DFT results

Crystal  Space group  Case  experiment  Functional  Result
Ga3InSe8Tl4  P3m1, No. 156  using the InGa3Al4Se8 cell parameters  -  HSE06+D3  computed direct gap Eg,dir 0.952 eV
4H-metallic silver  -  ε_[0001] = -2%, uniaxial  unstrained Ag (Fm-3m): band gap = 0 eV (a metal, no gap)  mBEEF  computed energy gap 0.0 eV